Simulation summary

We ran PET-MAD-S 1.6 (machine-learned potential) on GeCuPF in P4/mmm, #123 (remark: without LO-TO splitting) and found that its ω_max(Γ) is 439 1/cm.

We ran r2SCAN+D3(BJ) on In6AlAs7 in Cm (remark: doubtful: it includes the strain energy of another functional's geometry) and found that its E_form is -0.40 eV/atom.

We ran GGA-PBEsol on In₂CS in P3m1, #156 and found that its a-axis lattice constant is 3.790 Å, its unit cell dimension c is 6.622 Å, its volumetric mass density is 5.518 g/cm³, its mean distance to the closest neighbouring atom is 2.269 Å, its shortest S–neighbor distance in the first coordination shell is 2.547 Å and its longest S–neighbour distance in the first coordination sphere is 2.747 Å.

When HgMnBa₂S₄ in P4/mmm, #123 is calculated with GGA-PBE, the C13 is 8.54 GPa, the C33 is 48.05 GPa, the C44 is 3.23 GPa and the largest atomic spin magnetic moment is 3.656 μB.

When Al₂ScN₃ in P6₃mc, #186 is calculated with GGA-PBEsol, the total (electronic + ionic) dielectric constant is 10.8.

We ran r²SCAN on Si₂N₂O in Cmc2₁, #36 and found that its hole effective mass (harmonic mean over directions) is 2.436 m_0.

We ran GGA-PBE on Sn₃Ag in Pm3̄m, #221 and found that its average band velocity magnitude at E_F is 8.254 10⁵ m/s.

When ordered GaP₀.₂₅As₀.₇₅ in Amm2, #38 (+1.5% biaxial strain in the (001) plane) is calculated with PBE0@PBE, the calculated VBM–CBM gap is 1.99 eV. Measurements on GaP0.25As0.75 (alloy, F-43m) find a band gap of 1.72 eV (film, photoluminescence).

When ZnNiCr₂ in P4/mmm, #123 is calculated with GGA-PBEsol (remark: not the ground state), the net magnetic moment μ is 1.11 μB/atom.

We ran MACE-MPA-0 (machine-learned potential) on LuSc₂LaO₆ in R32, #155 and found that its cell volume per atom is 13.0 Å^3/atom.

We ran LAK on CsCl-type AlNi and found that its DOS within ~0.2 eV of E_F is 0.430 states/eV per atom and its average band velocity magnitude at E_F is 7.070 10⁵ m/s.

When CrFe3O6 in R3 is calculated with rSCAN, the largest atomic spin magnetic moment is 3.950 μB.

When WTaC₂ in R3̄m, #166 is calculated with GGA-PBE, the a-axis lattice constant is 3.134 Å, the unit cell dimension c is 15.31 Å, the volumetric mass density is 14.87 g/cm³ and the mean distance to the closest neighbouring atom is 2.209 Å.

We ran GGA-PBEsol on VTi₂HfS₈ in P2/m, #10 and found that its E_form is -1.18 eV/atom.

When MgEu in Pm-3m (-1% uniaxial strain along [001]) is calculated with GGA-PBE (remark: doubtful), the DOS within ~0.2 eV of E_F is 1.631 states/eV per atom and the spin polarization P close to the Fermi level is 56.66 %.

We ran r²SCAN on Mo₃Ti₃C₂N₄ in P3̄m1, #164 (on the lattice of Hf3Mo3C2N4) and found that its mean distance to the closest neighbouring atom is 2.234 Å and its average distance from the Ti site to its 6 nearest neighbors is 2.249 Å.

When ordered WS₀.₇₅Te₁.₂₅ in Pm, #6 (+1% uniaxial strain along [010]) is calculated with vdW-DF-cx, the DOS within ~0.4 eV of E_F is 0.272 states/eV per atom.

We ran GGA-PBEsol on CoNiSi₄ in R3̄m, #166 (at 1.5 GPa) and found that its cell volume per atom is 12.5 Å^3/atom.

When CuIn2Sn2 in C2/c (+1% biaxial strain in the (100) plane) is calculated with GGA-PBE, the DOS within ~0.2 eV of E_F is 0.418 states/eV per atom.

We ran GGA-PBEsol on CoSe in P6₃/mmc, #194 (+1% uniaxial strain along [0001]) and found that its DOS within ~0.2 eV of E_F is 0.932 states/eV per atom, its energy relative to the unstrained structure is 0.765 meV atom⁻¹ and its σ (uniaxial, tension positive) is 1.824 GPa.

When Ni3Sn2Sb2 in Cm (-2% biaxial strain in the (001) plane) is calculated with SevenNet-0 (machine-learned potential), the energy relative to the unstrained structure is 3.799 meV atom⁻¹ and the mean in-plane stress σ_∥ (positive = tensile) is -1.694 GPa.

We ran PET-MAD-S 1.6 (machine-learned potential) on BaSrHf2O6 in Fm-3m (-1% biaxial strain in the (111) plane) and found that its energy relative to the unstrained structure is 2.808 meV atom⁻¹ and its mean in-plane stress σ_∥ (positive = tensile) is -3.193 GPa.

We ran PBE+D3(BJ) on ordered Ba₀.₅Sr₀.₅O₁₀ in P422, #89 (+2% uniaxial strain along [110], other dimensions held) and found that its calculated VBM–CBM gap is 0.00 eV.

When MgZnTe2 in R3m is calculated with GW (G0W0@PBE), the calculated smallest valence-to-conduction band gap at the same k-point is 2.418 eV.